Calculated properties

compound; symmetry; case; lab value; theory; remark; computed band gap [eV]
tetragonal ordered Hf0.5Ti0.5O2; I-4m2; +1.5% [110]/[001] shear strain; Hf0.5Ti0.5O2 (orthorhombic, Pbcn): optical gap = 3.42 eV (film, annealed, indirect allowed transition, XPS Hf:Ti 0.38:0.62, optical absorption); GW (G0W0@PBE); doubtful: the cells may differ in a second way, such as a distortion that only some of them made, so their differences needn't come from the stated change; 4.28
trigonal ordered Cd0.5Hg0.5Se; P3m1; under biaxial strain of +1% in the (0001) plane; -; RPBE; -; 0.00
rhombohedral BiSbSTe2; R3m; under biaxial strain of +2.4% in the (0001) plane; -; HSE06@PBE; -; 0.67
cubic CuZr; Pm-3m; +2% equibiaxial strain in (111), other strain components zero; -; DFT-r2SCAN; -; 0.00
monoclinic HfSn3S8; P2/m; under biaxial strain of -0.5% in the (001) plane; -; HSE06@PBE; -; 0.98
tetragonal PbSn4Se5; I4/mmm; [100] axis strained uniaxially by -1.2%; -; LDA (VWN); -; 0.00
alpha-MoTe2; -; [1-100] axis strained uniaxially by +3.6%; unstrained MoTe2 (2H, P63/mmc): band gap = 0.88 eV (300 K, infrared measurement at ambient conditions); HSE06@PBE; -; 1.00
Cd3ZnSe4; Pm; -; -; HSE06@PBE; -; 1.50
α-NaOH; Cmcm; under biaxial strain of +3% in the (001) plane; -; GW (G0W0@PBE); -; 5.68
In2PAs; P-4m2; at 1 GPa; -; DFT-HSE06; -; 0.54
orthorhombic W3GeO8; Pmmm; lattice parameters set to Sn3GeO8 values; -; DFT-PBEsol; -; 0.00
trigonal PtAgSn2; P-3m1; -; -; DFT-PBE; -; 0.00
MoSiC2; P-4m2; +1% biaxial strain in the (001) plane; -; WC; -; 0.00
Mg2AsI; R3m; +1.5% biaxial strain in the (0001) plane; -; DFT (LDA); -; 0.72
monoclinic ordered GeSe0.5Te0.5; Cm; under biaxial strain of +1% in the (010) plane; -; GLLB-SC; -; 0.84
perovskite KMgF3; Pm-3m; -; -; GW (G0W0@PBE); -; 11.38
PbBi2SnO6; R3; -; -; PBE0@PBE; -; 3.85
Si3CO8; C2; +0.75% biaxial strain in the (001) plane; -; DFT-PBEsol; -; 5.79
tetragonal ordered Ca0.5Sr0.5TiO3; P4mm; -; -; revPBE; -; 1.85
tetragonal TiTaNbC3; I4mm; under biaxial strain of +0.8% in the (001) plane; -; DFT (LDA); -; 0.00
ZnLa2P2Te; P-6m2; +0.75% biaxial strain in the (0001) plane; -; r2SCAN+D3(BJ); -; 1.55
AlInN2; P4/mmm; -; Al0.5In0.5N (alloy, wurtzite, P63mc): optical gap = 2.56 eV (film, sputtered on sapphire, degenerate n-type 10^20-10^21 cm-3, Burstein-Moss shifted); GW (G0W0@PBE); -; 1.76
rhombohedral LiSbOTe; R3m; -; -; HSE06@PBE; -; 1.04
orthorhombic ordered W0.5Mo0.5Te2; Pmmn; [001] axis strained uniaxially by +0.75%; -; HSE06@PBE; -; 1.14